1. ZnZrNb$_{2}$O$_{8}$ (P2): r2SCAN crystal density 5.59 g/cm3, energy relative to the most stable decomposition products 34 meV/atom, cohesive energy 6.45 eV atom⁻¹
2. La$_{3}$PtSn (Pnma): r²SCAN+rVV10 bulk modulus B$_{0}$ 58 GPa
3. Ba$_{2}$OTe (P4/nmm): HSE06 calculated VBM–CBM gap 2.6 eV [measured: optical gap = 2.93 eV (for light polarised perpendicular to c, at an unstated temperature, by optical absorption, on a thin flake of a single crystal)]
4. AgAsO$_{3}$ (R$\bar{3}$): an optimally tuned hybrid with spin-orbit coupling calculated VBM–CBM gap 3.6 eV
5. ThIrSn (P$\bar{6}$2m): r2SCAN shear elastic modulus 61 GPa, Young's modulus 159 GPa
6. YPd2P2 (I4/mmm): r2SCAN atomic volume 16 Å³/atom
7. β-silver gallium oxide: r2SCAN calculated VBM–CBM gap 0.7 eV [measured: band gap = 2.1 eV (β)]
8. NaLa$_{16}$Cu$_{15}$Sb$_{32}$ (I$\bar{4}$2m): r²SCAN+rVV10 bulk modulus B$_{0}$ 72 GPa
9. Zr3AlO (Cmcm), (001) surface: r²SCAN+rVV10 surface energy 2.1 J/m2
10. Ru3Pt (P-6m2): r2SCAN atomic volume 14 Å³/atom
11. TaFeB$_{3}$ (Cmcm), (131) facet: PET-MAD, on structures that it relaxed and DFT didn't (remark: on (131), O next to Ta, H to B and Fe) H$_{2}$O dissociation final-state energy E$_{FS}$ (adjacent fragments, ML potential energies and geometries) -0.91 eV
12. CuPt-ordered GaAlAs$_{2}$, temperature: 300, doping: 20: r²SCAN's bands with HSE06's correction to the gap (with spin-orbit coupling) calculated E$_{g}$ with SOC (negative values indicate band overlap) 1.62 eV